[PBE+D3(BJ)] copper, (001)-oriented slab, film thickness ~11 Å: theoretical band gap = 0.00 eV
[DFT-HSE06] scheelite-type lead tungstate (I41/a): theoretical band gap = 4.15 eV [experiment: band gap = 3.9 eV (scheelite)]
[DFT-r2SCAN] Ti3MoN2 (Imm2), (010) surface, 4.2 Å film: theoretical band gap = 0.00 eV
[DFT-HSE06] BiSbSTe2 (R3m), ultrathin sheet, layer count 2: theoretical band gap = 0.80 eV
[HSE06@PBE] Sn2GeSi3N8 (R3m): theoretical band gap = 2.75 eV
[rev-vdW-DF2] W3NbS8 (Pm): theoretical band gap = 0.00 eV
[DFT-PBE] Zr2Zn4SiGeN8 (P1): theoretical band gap = 2.24 eV
[PBE+D3(BJ)] Cd2GeSiO6 (R3): theoretical band gap = 1.81 eV
[HSE06@PBE] BaGa2As2 (P21/c), (010) surface, 9.9 Å film: theoretical band gap = 1.17 eV
[LDA (VWN)] 2H-tungsten ditelluride (P63/mmc), ultrathin sheet, layer count 2: theoretical band gap = 1.00 eV [experiment: WTe2 (1T'): band gap = 0.06 eV (monolayer, film, epitaxial, approximate, spin-orbit gap, STS and ARPES)]
[DFT-PBE] WTiC2 (P-6m2), (11-20) surface, 5.4 Å film: theoretical band gap = 0.00 eV
[DFT-PBEsol] cubic magnesium silicide (111) surface, thickness t = 14.6 Å: theoretical band gap = 0.38 eV [experiment: bulk Mg2Si (Fm-3m): band gap = 0.78 eV (optical indirect gap)]
[DFT-HSE06] Hf4Se3STe4, ultrathin sheet (remark: doubtful: the step to a band edge, which was taken from another method's bands, may not hold here): theoretical band gap = 0.26 eV
[HSE06@PBE] sodium hexachloroniobate (P21/c), ultrathin sheet, layer count 2: theoretical band gap = 3.91 eV
[WC] Cd4Se2STe (Pmm2): theoretical band gap = 0.35 eV
[DFT-r2SCAN] Ni2Ag3, (100) film, about 8 Å thick, with Mg for the outermost Ag: theoretical band gap = 0.00 eV
[PBE0@PBE] SnGe2N4 (010) surface (P21/m), thickness t = 4.8 Å: theoretical band gap = 1.38 eV
[PBE0@PBE] rock-salt barium selenide (001) surface, thickness t = 10.0 Å: theoretical band gap = 3.57 eV [experiment: bulk BaSe (NaCl type, Fm-3m): band gap = 3.42 eV (single crystal, 2 K, indirect, X conduction band to Gamma valence band)]
[DFT-PBE] Cd2SrSb2 (11-20) surface (P-3m1), thickness t = 7.2 Å: theoretical band gap = 0.37 eV
[DFT-PBEsol] Al2Ga2P3Cl3 (C2): theoretical band gap = 1.08 eV
[DFT (LDA)] NiVSi (110) surface (F-43m), thickness t = 7.8 Å (remark: doubtful: so small a gap may close between the k-points): theoretical band gap = 0.02 eV
[HSE06@PBE] pyrite-type zinc diselenide (110) surface (Pa-3), thickness t = 8.8 Å: theoretical band gap = 1.78 eV
[DFT-HSE06] Al2NP (11-20) surface (P3m1), thickness t = 5.2 Å: theoretical band gap = 2.31 eV
[BLYP] RbCsFCl (110) surface (P4mm), thickness t = 12.6 Å: theoretical band gap = 4.66 eV
[DFT-PBEsol] MgCdTe2 (P3m1), (11-20) surface, 9.1 Å film: theoretical band gap = 2.06 eV
[DFT-PBE] MoW3Te7Se (Pm): theoretical band gap = 0.00 eV
[RPBE] SnZrS4, ultrathin sheet: theoretical band gap = 0.39 eV
[HSEsol] ordered Mg0.5Cd0.5S (11-20) surface (R3m), thickness t = 6.1 Å: theoretical band gap = 3.38 eV
[TPSS] aluminum chloride (C2/m), ultrathin sheet, layer count 1: theoretical band gap = 5.87 eV
[HSE06@PBE] Ga3P2As (110) surface (Cmc21), thickness t = 3.8 Å: theoretical band gap = 2.88 eV
[PW91] iron arsenic sulfide (001) surface (P21/c), thickness t = 10.5 Å (remark: doubtful): theoretical band gap = 0.00 eV [experiment: bulk FeAsS (P21/c): band gap = 0.78 eV]
[mBJ] Zn4S2SeTe (Pm): theoretical band gap = 2.05 eV